Al$_3$BN$_4$ (P$\bar{4}$3m, no. 215), at a pressure of 3 GPa
functional: r2SCAN
unit cell dimension a: 4.175 Å
density: 3.371 g/cm³
average nearest-neighbor distance: 1.732 Å
minimum distance from B to its nearest neighbors: 1.651 Å
maximum distance from B to its first-shell neighbors: 1.651 Å
volume change: -1.221 %

RbLi2YCl6 (R-3), at 2 GPa
functional: r2SCAN
unit cell dimension a: 6.398 Å
unit-cell edge length c: 22.47 Å
density: 2.508 g/cm³
average nearest-neighbor distance: 2.561 Å
minimum distance from Rb to its nearest neighbors: 3.150 Å
maximum distance from Rb to its first-shell neighbors: 3.150 Å

Zr$_2$Pt$_2$GeSn (R3m, no. 160)
functional: r2SCAN
unit cell dimension a: 4.437 Å
unit-cell edge length c: 21.77 Å
density: 10.25 g/cm³
average nearest-neighbor distance: 2.676 Å
mean interatomic distance between germanium and its 4 nearest neighbouring atoms: 2.699 Å

In$_3$Ga$_2$P$_3$Sb$_2$ (R3m, no. 160), +1% uniaxial strain parallel to [1$\bar{1}$00]
functional: r2SCAN
unit cell dimension a: 4.254 Å
unit-cell edge length c: 52.34 Å
density: 5.015 g/cm³
average nearest-neighbor distance: 2.532 Å
minimum distance from P to its nearest neighbors: 2.368 Å
maximum distance from P to its first-shell neighbors: 2.585 Å

MoN (P6$_3$/mmc, no. 194), (11$\bar{2}$0)-plane biaxial strain: -1.2%
functional: r2SCAN
unit cell dimension a: 2.826 Å
unit-cell edge length c: 11.26 Å
density: 9.285 g/cm³
average nearest-neighbor distance: 2.137 Å
minimum distance from Mo to its nearest neighbors: 2.118 Å
maximum distance from Mo to its first-shell neighbors: 2.197 Å
observed: unstrained MoN (phase not stated): density 9180 kg/m³

PbSbO2Br (Cmcm)
functional: r2SCAN
unit cell dimension a: 5.694 Å
lattice constant b: 12.88 Å
unit-cell edge length c: 5.503 Å
density: 7.257 g/cm³
average nearest-neighbor distance: 2.421 Å
mean interatomic distance between bromine and its 16 nearest neighbouring atoms: 3.620 Å

W$_2$Co$_3$Al (Cmmm, no. 65)
functional: r2SCAN
unit cell dimension a: 4.219 Å
lattice constant b: 13.00 Å
unit-cell edge length c: 2.705 Å
density: 12.79 g/cm³
average nearest-neighbor distance: 2.431 Å
minimum distance from Al to its nearest neighbors: 2.332 Å

La$_2$Zr$_3$Zn$_2$ (R3m, no. 160)
functional: r2SCAN
unit cell dimension a: 5.148 Å
unit-cell edge length c: 22.68 Å
density: 6.529 g/cm³
average nearest-neighbor distance: 2.947 Å

P$_2$Se (P2$_1$/m, no. 11)
functional: r2SCAN+D3(BJ)
unit cell dimension a: 5.284 Å
lattice constant b: 3.376 Å
unit-cell edge length c: 7.435 Å
density: 3.706 g/cm³
average nearest-neighbor distance: 2.269 Å
cell angle beta (conventional cell): 107.8 deg

vacancy-ordered double perovskite cesium hexachloroplatinate(IV), P = 1 GPa
functional: PBEsol
unit cell dimension a: 9.951 Å
density: 4.540 g/cm³
average nearest-neighbor distance: 2.588 Å
minimum distance from Pt to its nearest neighbors: 2.321 Å
maximum distance from Pt to its first-shell neighbors: 2.321 Å
volume change: -6.610 %
observed: Cs2PtCl6 (Fm-3m) at ambient pressure: a = 10.19 Å (powder), density 4.197 g/cm³

CsRbLi2I4 (Imm2), -1% biaxial strain in the (100) plane
functional: r2SCAN
unit cell dimension a: 4.750 Å
lattice constant b: 8.200 Å
unit-cell edge length c: 16.91 Å
density: 3.732 g/cm³
average nearest-neighbor distance: 3.009 Å
minimum distance from Cs to its nearest neighbors: 3.791 Å

Ga$_2$Se$_2$Te (I4$_1$md, no. 109), (110)-plane biaxial strain: -3%
functional: HSE06
unit cell dimension a: 7.333 Å
unit-cell edge length c: 10.57 Å
density: 4.971 g/cm³
average nearest-neighbor distance: 2.442 Å
minimum distance from Se to its nearest neighbors: 2.411 Å
maximum distance from Se to its first-shell neighbors: 2.475 Å
observed: unstrained Ga2Se2Te (I41md): a = 7.261, c = 10.72 Å (diffraction)

La$_3$O$_4$Br (P4/mmm, no. 123)
functional: r2SCAN
unit cell dimension a: 4.106 Å
unit-cell edge length c: 9.527 Å
density: 5.795 g/cm³
average nearest-neighbor distance: 2.498 Å

La$_2$Pd$_2$PBiO$_2$ (P4mm, no. 99), at a pressure of 5 GPa
functional: r2SCAN
unit cell dimension a: 4.202 Å
unit-cell edge length c: 8.459 Å
density: 8.479 g/cm³
average nearest-neighbor distance: 2.413 Å
minimum distance from La to its nearest neighbors: 2.363 Å
maximum distance from La to its first-shell neighbors: 2.411 Å

Cs$_3$Li$_3$P$_2$ (R$\bar{3}$m, no. 166)
functional: r2SCAN
unit cell dimension a: 6.431 Å
unit-cell edge length c: 21.57 Å
density: 3.104 g/cm³
average nearest-neighbor distance: 2.883 Å

Sn$_2$SiGe$_5$ (Cm, no. 8)
functional: r2SCAN
unit cell dimension a: 13.72 Å
lattice constant b: 4.145 Å
unit-cell edge length c: 7.195 Å
density: 5.180 g/cm³
average nearest-neighbor distance: 2.482 Å
cell angle beta (conventional cell): 99.94 deg

InAlBP$_3$ (Cm, no. 8), +1.2% uniaxial strain parallel to [010]
functional: PBEsol
unit cell dimension a: 12.38 Å
lattice constant b: 3.699 Å
unit-cell edge length c: 5.385 Å
density: 3.666 g/cm³
average nearest-neighbor distance: 2.147 Å
minimum distance from Al to its nearest neighbors: 2.346 Å

Pb4SSe2Te (R3m)
functional: HSE06
unit cell dimension a: 4.386 Å
unit-cell edge length c: 43.01 Å
density: 7.971 g/cm³
average nearest-neighbor distance: 3.074 Å
minimum distance from S to its nearest neighbors: 3.015 Å
maximum distance from S to its first-shell neighbors: 3.016 Å

CoNi$_5$ (P4/mmm, no. 123)
functional: r2SCAN
unit cell dimension a: 2.453 Å
unit-cell edge length c: 10.52 Å
density: 9.244 g/cm³
average nearest-neighbor distance: 2.453 Å

HfSiO$_4$ (I4$_1$/amd, no. 141), (110)-plane biaxial strain: -2%
functional: HSE06
unit cell dimension a: 6.604 Å
unit-cell edge length c: 5.840 Å
density: 7.061 g/cm³
average nearest-neighbor distance: 1.697 Å
minimum distance from O to its nearest neighbors: 1.612 Å
maximum distance from O to its first-shell neighbors: 1.612 Å
observed: HfSiO4 (zircon-type tetragonal, I41/amd): a = 6.572, c = 5.963 Å (earlier structure determination); unstrained HfSiO4 (hafnon (zircon type), I41/amd): density 6.97 g/cm³

RbSrCaO$_6$I (R3, no. 146), at a pressure of 10 GPa
functional: r2SCAN
unit cell dimension a: 6.034 Å
unit-cell edge length c: 13.60 Å
density: 5.067 g/cm³
average nearest-neighbor distance: 2.024 Å
minimum distance from I to its nearest neighbors: 1.855 Å
maximum distance from I to its first-shell neighbors: 1.863 Å

rhombohedral Al$_4$C$_3$ (R$\bar{3}$m, no. 166)
functional: r2SCAN
unit cell dimension a: 3.334 Å
unit-cell edge length c: 24.92 Å
density: 2.988 g/cm³
average nearest-neighbor distance: 1.961 Å
minimum distance from C to its nearest neighbors: 1.914 Å
maximum distance from C to its first-shell neighbors: 2.166 Å
observed: a = 3.338, c = 24.989 Å (X-ray diffraction), density 2.99 g/cm³ (hexagonal)

MnGa (P2$_1$3, no. 198)
functional: r2SCAN
unit cell dimension a: 4.876 Å
density: 7.144 g/cm³
average nearest-neighbor distance: 2.582 Å
minimum distance from Mn to its nearest neighbors: 2.582 Å
maximum distance from Mn to its first-shell neighbors: 3.005 Å

MgPb$_4$S$_5$ (R$\bar{3}$m, no. 166)
functional: r2SCAN
unit cell dimension a: 4.102 Å
unit-cell edge length c: 51.10 Å
density: 6.780 g/cm³
average nearest-neighbor distance: 2.891 Å